Benchmark for AuSeBr (Pnma)

Volume: calculated: r2SCAN+rVV10 25.85 Å³/atom | lab: 25.44 Å³/atom (diffraction)